CdHgSSe (P3m1), neutral selenium vacancy defect (Vac_Se) (site 2 of 3), 36-atom host supercell by DFT-HSE06 → calculated largest gap near E_F 0.979 eV, calculated E_gap (HOMO-LUMO) 0.979 eV
half-Heusler TiPtGe (F-43m), Pb substituting for Ge, 1 in 8 by DFT-PBEsol → calculated largest gap near E_F 0.846 eV, calculated E_gap (HOMO-LUMO) 0.846 eV
Ge4SSe3 (Pc), neutral Ge vacancy (site 2 of 4), 32-atom cell by DFT-r2SCAN → calculated largest gap near E_F 0.884 eV, calculated E_gap (HOMO-LUMO) 0.330 eV [experiment: GeS0.25Se0.75 (alloy, Pnma): band gap 1.27 eV (nanostructure, diffuse reflectance)]
RbYTl2Cl6 (R3), neutral Cl vacancy (site 2 of 2), 30-atom cell by WC (remark: doubtful: the run may have ended in a false, metastable or unconverged electronic or spin state) → calculated largest gap near E_F 3.705 eV, calculated E_gap (HOMO-LUMO) 0.000 eV
Ca2RuAg3O6 (C2/m), zinc-on-silver substitution (Zn_Ag) (3-fold site), 1/9 substitution by r²SCAN0 (remark: not the ground state; doubtful: the k-mesh, or the interpolation on it, may be too coarse) → calculated largest gap near E_F 1.250 eV, calculated E_gap (HOMO-LUMO) 0.071 eV
mullite-type Bi2Al4O9, selenium-on-oxygen substitution (Se_O) (site 2 of 4), 1/18 substitution by B3LYP (remark: doubtful: this method may have relaxed the cell to another structure than the given one) → calculated largest gap near E_F 3.895 eV, calculated E_gap (HOMO-LUMO) 3.895 eV
GaAl5As5Sb (P3m1), Te substituting for Sb, 1 in 4 by DFT-HSE06 → calculated largest gap near E_F 1.252 eV, calculated E_gap (HOMO-LUMO) 0.000 eV
LiCNS (Pnma), neutral antisite carbon on the sulfur sublattice (C_S), 32-atom host supercell by B1WC (remark: doubtful) → calculated largest gap near E_F 2.363 eV
Mg2Cd5Se2Te5 (Cm) by M05-2X → calculated largest gap near E_F 3.616 eV, calculated E_gap (HOMO-LUMO) 3.616 eV
magnesium germanium diphosphide (P-4m2), neutral antisite phosphorus on the germanium sublattice (P_Ge), 32-atom host supercell by MS0 → calculated largest gap near E_F 0.679 eV, calculated E_gap (HOMO-LUMO) 0.000 eV [experiment: undoped MgGeP2 (sphalerite, F-43m): band gap 2.0 eV]
Ba6Ni5O15 (R32), selenium-on-nickel substitution (Se_Ni) (site 2 of 3), 1/5 substitution by DFT-HSE06 → calculated largest gap near E_F 2.606 eV, calculated E_gap (HOMO-LUMO) 2.606 eV, total magnetic moment per cell 4 μ_B, largest on-site spin moment 1.685 μ_B
In8Te3Se3S2 (Pm), zinc-on-indium substitution (Zn_In) (site 7 of 8), 1/16 substitution by HSE06+D3(BJ) → calculated largest gap near E_F 0.884 eV, calculated E_gap (HOMO-LUMO) 0.000 eV